ZnCu2Al2Se6 (No. 1) by DFT (r2SCAN) → computed band gap 0.00 eV
Ti2TaMoRh2 (No. 99) by DFT (r2SCAN) → formation energy -0.41 eV/atom
NaCrSe2 (No. 164) by hybrid DFT (HSE06) → magnetic moment 0.75 μB/atom [experimental value: NaCrSe2 (R-3m): saturation moment per atom = 0.75 μB (single crystal, in a saturating field, 2 K, SQUID magnetometry)]
V2MoO6 (P-31m), +3.6% biaxial strain in the (0001) plane by DFT (r2SCAN) → magnetic moment 0.44 μB/atom
BaLa2Pt (No. 166) by DFT-PBEsol → bulk modulus 20 GPa
HfTi3MoC5 (R3m) by PET-OMat-S (machine-learned potential) → lowest optical phonon at the zone centre (negative if imaginary) 90.32 cm⁻¹
PbLaN (No. 129) by DFT (r2SCAN) → formation energy -0.87 eV/atom
ordered Sn0.5Ge0.5S0.5Se1.5 (No. 11) by MACE-MPA-0+D3(BJ) (machine-learned potential) (remark: without LO-TO splitting) → highest zone-center phonon 298 cm-1
AgGe (P6/mmm) by SCAN → formation energy 0.37 eV/atom
SrNb2Se6 (No. 162) by rSCAN → hole mass (harmonic mean over directions) 0.466 m_e
BaTeBr6 (No. 12) by hybrid DFT (HSE06) → computed band gap 1.71 eV
Nb2Ge (No. 140) by DFT (r2SCAN) → formation energy -0.43 eV/atom
Au2Mo2O7 (No. 2) by PBE0-1/3 → computed band gap 3.28 eV
PtSeTe, free-standing 2D crystal by hybrid DFT (HSE06) (remark: doubtful: this k-mesh is coarse for a metal) → electron affinity 4.77 eV
SrPtCu4 (P-6m2) by SevenNet-l3i5 (machine-learned potential) → formation energy -0.25 eV/atom
XeC2O4F2 (No. 12), under 1.5 GPa by r²SCAN+D3(BJ) → electron effective mass 1.95 m_e
magnesium pyrovanadate (Mg2V2O7) (No. 12) by B3LYP → computed smallest direct gap 4.368 eV
MnB4 (Immm), +0.5% biaxial strain in the (001) plane by DFT-PBEsol → volume 7.3 Å³/atom [experimental value: unstrained MnB4 (C2/m): volume = 7.33 Å³/atom (diffraction)]
Ti5Mo4Ru (No. 123) by DFT-PBEsol → lowest optical phonon at the zone centre (negative if imaginary) 29.21 cm⁻¹
Ca2In6Cd (P-3m1), on the lattice of Sr2In6Cd by PBEsol+SOC → density of states within about 0.2 eV of the Fermi level 0.416 states/eV per atom
AsS2 (No. 12) by DFT (LDA) → volume 19.1 Å³/atom
ZnInAsSe (No. 160), biaxial ε∥ = +3%, (0001) plane by hybrid DFT (HSE06) → onset of strong absorption (10 per μm) 2.460 eV, reflectance at 589 nm 25.96 %, refractive index at 589 nm 3.047, extinction coefficient at 589 nm 0.290, refractive index at 193 nm 1.743, extinction coefficient at 193 nm 2.180
Zr2MnIr2RuAl2 (No. 115) by HSE03 → computed band gap 0.00 eV
Pd8Mn (No. 139), ↑↓↑↓ spin stacking of (101) planes by DFT-PBEsol → density of states within about 0.4 eV of the Fermi level 1.277 states/eV per atom, largest spin moment on one atom 3.868 μB